Computed values

Calculations on zinc-blende CdSe with LDA yield a calculated smallest valence-to-conduction band gap at the same k-point of 0.265 eV. Experiment gives it a band gap of 1.7 eV (sphalerite, 300 K, direct). Calculations on K₂AgCuTe₂ in P6̄m2 with PBEsol+D3(BJ)+SOC yield a calculated smallest valence-to-conduction band gap at the same k-point of 0.186 eV. With HSE06, we obtain for CsRbAg6Te4 in C2/m a calculated smallest valence-to-conduction band gap at the same k-point of 2.964 eV and a harmonic mean of the directional hole effective masses of 0.644 m_0. Calculations on C10H8 in P21/c (at 1 GPa) with DD-RSH-CAM yield a calculated smallest valence-to-conduction band gap at the same k-point of 5.285 eV. As measured, C10H8 (P21/c) at ambient pressure has a band gap of 5.0 eV (lower end of the quoted range of measured gaps).